{"formula": "europium", "sg": "Im-3m", "experimental value": "Eu (bcc, Im-3m): shear modulus = 7.9 GPa (300 K), Young's modulus = 18.2 GPa (298 K), Poisson's ratio = 0.167", "xc": "r²SCAN+rVV10", "isotropic shear modulus [GPa]": 9.97, "orientation-averaged Young's modulus [GPa]": 24.8, "effective isotropic Poisson ratio": 0.244}
{"formula": "hexavanadium tridecaoxide", "sg": "C2/m", "experimental value": "formation enthalpy = -4456 kJ/mol (298 K)", "xc": "PBE+U", "formation energy [eV/atom]": -2.41}
{"formula": "antifluorite Na2S", "sg": "Fm-3m", "experimental value": "volume = 23.39 Å³/atom (diffraction)", "xc": "DFT (PBEsol)", "volume per atom [Å³/atom]": 23.0}
{"formula": "Re₂C", "sg": "P6₃/mmc", "xc": "optB86b-vdW", "formation energy [eV/atom]": -0.10}
{"formula": "MnP-type IrSi", "sg": "Pnma", "xc": "SCAN", "magnetization M [μB/atom]": 0.00}
{"formula": "half-Heusler titanium nickel stannide", "sg": "F-43m", "experimental value": "volume = 17.47 Å³/atom (diffraction)", "xc": "hybrid DFT (HSE06)", "volume per atom [Å³/atom]": 17.0}
{"formula": "Rb2CuCl4", "sg": "Cmce", "xc": "DFT (PBEsol)", "spin moment per Cu atom [μB]": 0.44}
{"formula": "galena (PbS)", "sg": "Fm-3m", "experimental value": "C44 = 25 GPa (galena, single crystal, 298 K)", "xc": "HSEsol", "elastic constant C33 [GPa]": 155, "elastic constant C44 [GPa]": 21.8, "elastic constant C66 [GPa]": 21.8}